rhombohedral GeSb₂Se₂Te₂ in R3m, free-standing 2D crystal, 2 layers by r²SCAN+rVV10 (remark: doubtful) => vacuum work function 4.80 eV
monoclinic ordered PtS₀.₅Te₀.₅ (0 1 0) in P2₁/m, 7.5 Å film by PBEsol => vacuum work function 4.79 eV
trigonal Zr₃CN₂ (101̄0) in P3̄m1, 5.6 Å film by PBEsol => vacuum work function 3.57 eV
ruthenium (101̄0), 14.0 Å film by PW91 => vacuum work function 4.62 eV [experimental value: work function 4.6 eV (single crystal, (10-10) face, recommended from several methods)]
tetragonal tungsten disilicide (0 0 1), 15.7 Å film by AM05 => vacuum work function 4.47 eV [experimental value: WSi2 (I4/mmm): work function 4.62 eV]
tetragonal HfNi₄As₂ (0 0 1) in P4₂/mnm, 7.5 Å film by PBE => vacuum work function 4.58 eV
AuCu₅, (001) surface slab, about 13 Å thick ({111} on the underlying cubic axes) by PBE => vacuum work function 4.76 eV
C49 titanium disilicide (0 0 1), 3.5 Å film by revPBE => vacuum work function 4.01 eV [experimental value: TiSi2 (Fddd): work function 3.95 eV]
orthorhombic CuAuTe (0 1 0) in Cmcm, 13.3 Å film by PBEsol => vacuum work function 4.33 eV
4Ha-niobium diselenide, free-standing 2D crystal, 5 layers by MS2 => vacuum work function 5.73 eV [experimental value: NbSe2 (P63/mmc): work function 5.9 eV]
trigonal TiSSe in P3m1, free-standing 2D crystal, 2 layers by MS2 (remark: doubtful) => vacuum work function 5.54 eV
KAg3Se2 in C2/m, (100) surface, 22.6 Å film by PBE => vacuum work function 4.11 eV